First-principles data

Cu2 Ge1 Se2 Te2 Zn1 (#1)
functional: optB86b-vdW+U
calculated bandgap energy: 0.34 eV

Au3 Rb1 S2 (#164), keeping the RbAu3Se2 lattice
functional: MS2
calculated bandgap energy: 2.19 eV

C2 Nb1 Ti1 (#59)
functional: r2SCAN meta-GGA
calculated bandgap energy: 0.00 eV

Ge1 Ni2 O4 (#227), biaxially strained by +2% in the (001) plane, cell otherwise fixed
functional: HSE06 hybrid DFT
calculated bandgap energy: 3.57 eV

Ag1 As1 Sc2 Se2 (#119), +3% [100] uniaxial strain, lateral dimensions fixed
functional: DFT (PBEsol)
calculated bandgap energy: 0.95 eV

Pd1 Sn1 Te4 (#12), keeping the PdSnSe4 lattice
functional: HSE06+D3(BJ)
calculated bandgap energy: 0.00 eV

Al1 Au1 Zr1 (#187)
functional: DFT-LDA
calculated bandgap energy: 0.00 eV

chalcopyrite ZnSnAs2 (#122), -0.5% isotropic strain within the (001) plane
functional: HSE12s
calculated bandgap energy: 0.86 eV
measured: unstrained ZnSnAs2 (I-42d): band gap = 0.7 eV

Na2HgSnSSe3 (Cm)
functional: r²SCAN+rVV10
calculated bandgap energy: 0.99 eV

Ag1 Pd1 Sc1 Zn1 (#216)
functional: r2SCAN meta-GGA
calculated bandgap energy: 0.00 eV

Pt1 Ta2 (#139)
functional: HSE12s
calculated bandgap energy: 0.00 eV

Br2 Cs3 F1 H1 Rb1 (#6)
functional: HSE06 hybrid DFT
calculated bandgap energy: 4.43 eV

Ag4 Br5 Na1 (#139), +1.6% isotropic strain within the (001) plane
functional: HSE06 hybrid DFT
calculated bandgap energy: 2.25 eV

AsNbO4 (I41/a)
functional: DFT (PBEsol)
calculated bandgap energy: 1.63 eV

In2 Te1 (#63), +2% isotropic strain within the (100) plane
functional: vdW-DF-cx
calculated bandgap energy: 0.00 eV

Be1 Mg2 N2 (#139)
functional: PBE0-1/3
calculated bandgap energy: 3.39 eV

As5 Ga2 In3 (#44)
functional: HISS
calculated bandgap energy: 1.05 eV

S5 Te1 Zn6 (#8), +2% uniaxial deformation along [010]
functional: optPBE-vdW
calculated bandgap energy: 0.91 eV

Pt1 Te2 (#164)
functional: HSE06 hybrid DFT
calculated bandgap energy: 0.00 eV
measured: Pt1 Te2 (1T monolayer, P-3m1): band gap = 0.51 eV (monolayer, film, scanning tunneling spectroscopy)

Ge1 O6 Sn1 Ti1 (#149), keeping the SnGeSiO6 lattice
functional: revPBE0
calculated bandgap energy: 5.51 eV

Al1 Au1 Se2 (#122)
functional: evGW0@r²SCAN
calculated bandgap energy: 1.20 eV

ZrRhAu2 (P4/mmm)
functional: HSE06 hybrid DFT
calculated bandgap energy: 0.00 eV

Hg1 K2 Se4 Sn1 (#121), biaxially strained by +3% in the (001) plane, cell otherwise fixed
functional: r2SCAN meta-GGA
calculated bandgap energy: 1.97 eV
measured: unstrained Hg1 K2 Se4 Sn1 (tetragonal): band gap = 2.01 eV

Cs1 N1 O2 (#44)
functional: HSE06 hybrid DFT
calculated bandgap energy: 4.47 eV

anhydrous copper nitroprusside (FeCuC5N6O), +2.4% isotropic strain within the (001) plane
functional: HSE06 hybrid DFT
calculated bandgap energy: 4.03 eV

Cr3Si-type Nb3Rh
functional: OFR2
calculated bandgap energy: 0.00 eV
measured: band gap = 0 eV (A15, a metal, no gap)

GeSn9 (R3m), +1.5% biaxial strain in the (0001) plane
functional: HISS
calculated bandgap energy: 0.00 eV

Ag1 Cu2 Ta1 (#187)
functional: HSE06 hybrid DFT
calculated bandgap energy: 0.00 eV

ScSeF (Cmcm)
functional: HSE06 hybrid DFT
calculated bandgap energy: 2.34 eV

zinc-blende MgSe, +0.75% isotropic strain within the (111) plane
functional: GW (G₀W₀@HSE06)
calculated bandgap energy: 4.53 eV
measured: unstrained MgSe (zinc blende, F-43m): band gap = 4.05 eV (300 K)

Ba2 Se5 Si1 (#8)
functional: HSE06 hybrid DFT
calculated bandgap energy: 1.96 eV

Hg1 Se1 (#5)
functional: rVV10
calculated bandgap energy: 0.61 eV
measured: Hg1 Se1 (F-43m): band gap = 0.0 eV (zero-gap material)